When Au3In4Sn2 (P-3m1) (+1.5% [0001] uniaxial strain) is calculated with r2SCAN, the lattice constant a is 4.629 Å, the lattice constant c is 11.79 Å, the density is 9.770 g/cm³, the mean distance to the nearest neighbour is 2.858 Å, the shortest distance from Sn to its first shell of neighbours is 2.879 Å and the longest distance from Sn to its first shell of neighbours is 2.900 Å.
When MgZn3S4 (Pm-3m) (under 5 GPa pressure) is calculated with PBEsol, the lattice constant a is 4.981 Å, the density is 4.685 g/cm³, the mean distance to the nearest neighbour is 2.490 Å, the shortest distance from S to its first shell of neighbours is 2.490 Å, the longest distance from S to its first shell of neighbours is 2.490 Å and the change in volume is -4.715 %.
We ran r2SCAN on SiGe5P8 (Pm) and found that its lattice constant a is 9.846 Å, its lattice constant b is 3.749 Å, its lattice constant c is 9.894 Å, its density is 3.332 g/cm³, its mean distance to the nearest neighbour is 2.297 Å and its β of the conventional cell is 119.3 °.
As measured, unstrained CoF2 (rutile, P42/mnm) has a = 4.7, c = 3.19 Å. As measured, unstrained CoF2 (tetragonal, P42/mnm) has a density of 4.46 g/cm³. We ran PBEsol on CoF2 (P42/mnm) ((001)-plane biaxial strain: -4.5%) and found that its lattice constant a is 4.443 Å, its lattice constant c is 3.309 Å, its density is 4.928 g/cm³, its mean distance to the nearest neighbour is 1.929 Å, its shortest distance from F to its first shell of neighbours is 1.929 Å and its longest distance from F to its first shell of neighbours is 2.051 Å.
When Pt4Ni4Ge3Si5 (Pm) is calculated with PBEsol, the lattice constant a is 5.415 Å, the lattice constant b is 3.500 Å, the lattice constant c is 11.72 Å, the density is 10.27 g/cm³, the mean distance to the nearest neighbour is 2.358 Å and the β of the conventional cell is 90.29 °.
When Cd5Hg3Te8 (Pm) (+3% biaxial strain in the (010) plane) is calculated with LDA, the lattice constant a is 8.093 Å, the lattice constant b is 4.421 Å, the lattice constant c is 15.36 Å, the density is 6.600 g/cm³, the mean distance to the nearest neighbour is 2.810 Å and the shortest distance from Hg to its first shell of neighbours is 2.816 Å.
We ran rev-vdW-DF2 on PbZnNCl (P3m1) (+1.5% biaxial strain in the (0001) plane) and found that its lattice constant a is 3.640 Å, its lattice constant c is 8.111 Å, its density is 5.745 g/cm³, its mean distance to the nearest neighbour is 2.134 Å, its shortest distance from Cl to its first shell of neighbours is 2.462 Å and its longest distance from Cl to its first shell of neighbours is 2.462 Å.
In the lab, TiB2 (P6/mmm) shows a = 3.028 Å (hexagonal) and a density of 4.5 g/cm³ (hexagonal, hP3). When AlB2-type TiB2 (P6/mmm) is calculated with PBE, the lattice constant a is 3.032 Å, the lattice constant c is 3.226 Å, the density is 4.492 g/cm³ and the mean distance to the nearest neighbour is 1.961 Å.
We ran PBEsol on AgCu3O2 (Cmce) (+2% uniaxial strain along [100]) and found that its lattice constant a is 5.846 Å, its density is 6.591 g/cm³, its mean distance to the nearest neighbour is 1.872 Å, its shortest distance from Cu to its first shell of neighbours is 1.817 Å, its longest distance from Cu to its first shell of neighbours is 1.818 Å and its mean transverse strain is -0.847 %.
We ran PBE on CuPb4Se4S4 (R3m) and found that its lattice constant a is 8.018 Å, its lattice constant c is 19.36 Å, its density is 6.177 g/cm³, its mean distance to the nearest neighbour is 2.594 Å, its shortest distance from Se to its first shell of neighbours is 2.462 Å and its longest distance from Se to its first shell of neighbours is 2.839 Å.
When W3MoSe6Te2 (Pmm2) is calculated with PBE+D3(BJ), the lattice constant a is 3.337 Å, the lattice constant b is 13.11 Å, the lattice constant c is 5.764 Å, the density is 9.069 g/cm³ and the mean distance to the nearest neighbour is 2.565 Å.
We ran PBEsol on TaNbP2 (Imm2) ((001)-plane biaxial strain: +2%) and found that its lattice constant a is 3.373 Å, its lattice constant b is 3.387 Å, its lattice constant c is 11.10 Å, its density is 8.797 g/cm³, its mean distance to the nearest neighbour is 2.525 Å and its shortest distance from P to its first shell of neighbours is 2.525 Å.
As measured, unstrained AlSb (sphalerite, F-43m) has a density of 4.218 g/cm³. We ran PBE on wurtzite AlSb ((0001)-plane biaxial strain: -0.5%) and found that its lattice constant a is 4.372 Å, its lattice constant c is 7.249 Å, its density is 4.116 g/cm³, its mean distance to the nearest neighbour is 2.687 Å, its shortest distance from Sb to its first shell of neighbours is 2.687 Å and its longest distance from Sb to its first shell of neighbours is 2.704 Å.
In the lab, Ni6BSi2 (P-62m) shows a = 6.105, c = 2.875 Å (Fe2P type (C22)). When Ni6BSi2 (P-62m) is calculated with PBEsol, the lattice constant a is 6.076 Å, the lattice constant c is 2.807 Å, the density is 7.758 g/cm³ and the mean distance to the nearest neighbour is 2.212 Å.
When Sn3Ge4Se4Te3 (R3m) ((0001)-plane biaxial strain: +1.6%) is calculated with PBEsol, the lattice constant a is 4.209 Å, the lattice constant c is 71.03 Å, the density is 6.150 g/cm³, the mean distance to the nearest neighbour is 2.870 Å, the shortest distance from Ge to its first shell of neighbours is 2.762 Å and the longest distance from Ge to its first shell of neighbours is 3.055 Å.
When CoMnP (P-62m) (initial space group P-62m) is calculated with PBEsol, the lattice constant a is 5.769 Å, the lattice constant c is 3.388 Å, the density is 7.389 g/cm³, the mean distance to the nearest neighbour is 2.245 Å and the shortest distance from Co to another atom is 2.183 Å.
When SbAuS3 (R3c) (under 0.5 GPa pressure) is calculated with PBEsol, the lattice constant a is 6.703 Å, the lattice constant c is 17.18 Å, the density is 6.182 g/cm³, the mean distance to the nearest neighbour is 2.510 Å and the mean distance from the Au site to its 6 nearest neighbours is 2.493 Å.
When TaHf4C2N3 (R-3m) is calculated with PBEsol, the lattice constant a is 3.188 Å, the lattice constant c is 38.94 Å, the density is 13.97 g/cm³, the mean distance to the nearest neighbour is 2.242 Å, the shortest distance from N to its first shell of neighbours is 2.241 Å and the longest distance from N to its first shell of neighbours is 2.290 Å.
When TiVO4 (Cmmm) ((100)-plane biaxial strain: -2.4%) is calculated with PBEsol, the lattice constant a is 6.498 Å, the lattice constant b is 6.346 Å, the lattice constant c is 2.808 Å, the density is 4.670 g/cm³, the mean distance to the nearest neighbour is 1.896 Å and the shortest distance from V to its first shell of neighbours is 1.872 Å.
We ran PBEsol on Hf3Zr2N5 (R-3m) (-1.5% biaxial strain in the (0001) plane) and found that its lattice constant a is 3.144 Å, its lattice constant c is 39.70 Å, its density is 11.55 g/cm³, its mean distance to the nearest neighbour is 2.228 Å, its shortest distance from Zr to its first shell of neighbours is 2.279 Å and its longest distance from Zr to its first shell of neighbours is 2.284 Å.
Experiment gives Ge2N2O (Cmc21) a = 9.312, b = 5.755, c = 5.105 Å (diffraction, on the paper's own axes). We ran PBE on Ge2N2O (Cmc21) ((001)-plane biaxial strain: +2%) and found that its lattice constant a is 9.649 Å, its lattice constant b is 5.966 Å, its lattice constant c is 5.168 Å, its density is 4.225 g/cm³, its mean distance to the nearest neighbour is 1.822 Å and its shortest distance from Ge to its first shell of neighbours is 1.802 Å.
When Pt4SiGe3 (Pm) ((100)-plane biaxial strain: +0.5%) is calculated with PBEsol, the lattice constant a is 5.679 Å, the lattice constant b is 3.699 Å, the lattice constant c is 6.066 Å, the density is 13.37 g/cm³, the mean distance to the nearest neighbour is 2.464 Å and the shortest distance from Ge to its first shell of neighbours is 2.482 Å.
In experiments on unstrained MnSnO3 (R-3), a = 5.359, c = 14.505 Å (diffraction). When ilmenite-type MnSnO3 ((0001)-plane biaxial strain: -3%) is calculated with PBEsol, the lattice constant a is 5.201 Å, the lattice constant c is 14.88 Å, the density is 6.334 g/cm³, the mean distance to the nearest neighbour is 2.041 Å, the shortest distance from Mn to its first shell of neighbours is 2.068 Å and the longest distance from Mn to its first shell of neighbours is 2.268 Å.
We ran PBEsol on Ba2LaNbO6 (C2/m) and found that its lattice constant a is 10.43 Å, its lattice constant b is 6.037 Å, its lattice constant c is 6.130 Å, its density is 6.332 g/cm³, its mean distance to the nearest neighbour is 2.168 Å and its β of the conventional cell is 125.0 °.
When Al2B4N5P (Amm2) is calculated with rev-vdW-DF2, the lattice constant a is 6.316 Å, the lattice constant b is 2.642 Å, the lattice constant c is 15.65 Å, the density is 2.520 g/cm³ and the mean distance to the nearest neighbour is 1.556 Å.
When LaIn2Sn (P4/mmm) ((110)-plane biaxial strain: +1%) is calculated with PBE, the lattice constant a is 4.739 Å, the lattice constant c is 4.991 Å, the density is 7.220 g/cm³, the mean distance to the nearest neighbour is 3.322 Å, the shortest distance from La to its first shell of neighbours is 3.322 Å and the longest distance from La to its first shell of neighbours is 3.441 Å.
We ran PBEsol on Fe5Pt2Ni3 (P2/m) (under 8 GPa pressure) and found that its lattice constant a is 6.191 Å, its lattice constant b is 2.559 Å, its lattice constant c is 7.551 Å, its density is 12.19 g/cm³, its mean distance to the nearest neighbour is 2.455 Å and its shortest distance from Fe to its first shell of neighbours is 2.422 Å.
In experiments on unstrained BaMnGe (P4/nmm), a = 4.507 Å (powder, neutron diffraction at low temperature). When BaMnGe (P4/nmm) ((001)-plane biaxial strain: -1.6%) is calculated with PBE, the lattice constant a is 4.260 Å, the lattice constant c is 9.706 Å, the density is 4.995 g/cm³, the mean distance to the nearest neighbour is 2.806 Å, the shortest distance from Mn to its first shell of neighbours is 2.542 Å and the longest distance from Mn to its first shell of neighbours is 2.542 Å.
In the lab, SrAl4 (I4/mmm) shows a = 4.46 Å (BaAl4 type (D1_3), X-ray diffraction) and a density of 2.948 g/cm³ (X-ray density). When SrAl4 (I4/mmm) is calculated with PBEsol, the lattice constant a is 4.413 Å, the lattice constant c is 11.20 Å, the density is 2.979 g/cm³, the mean distance to the nearest neighbour is 2.780 Å, the shortest distance from Sr to its first shell of neighbours is 3.379 Å and the longest distance from Sr to its first shell of neighbours is 3.564 Å.
When HfTi3Si4 (Pm) is calculated with PBEsol, the lattice constant a is 5.041 Å, the lattice constant b is 3.658 Å, the lattice constant c is 6.575 Å, the density is 5.951 g/cm³, the mean distance to the nearest neighbour is 2.496 Å and the β of the conventional cell is 90.54 °.
Measurements on unstrained CdSe (P63mc) find a = 6.05 Å and a density of 5.66 g/cm³. We ran PBEsol on wurtzite CdSe (P63mc) (+1% uniaxial strain along [0001]) and found that its lattice constant a is 4.282 Å, its lattice constant c is 7.082 Å, its density is 5.651 g/cm³, its mean distance to the nearest neighbour is 2.631 Å, its shortest distance from Cd to its first shell of neighbours is 2.631 Å and its longest distance from Cd to its first shell of neighbours is 2.641 Å.
Measurements on unstrained ZrTiO4 (orthorhombic, Pbcn) find a density of 5.15 g/cm³ (theoretical density from unit cell). When ZrTiO4 (P21212) (-0.5% biaxial strain in the (010) plane) is calculated with PBE, the lattice constant a is 4.742 Å, the lattice constant b is 5.155 Å, the lattice constant c is 5.675 Å, the density is 4.862 g/cm³, the mean distance to the nearest neighbour is 1.965 Å and the shortest distance from Zr to its first shell of neighbours is 2.033 Å.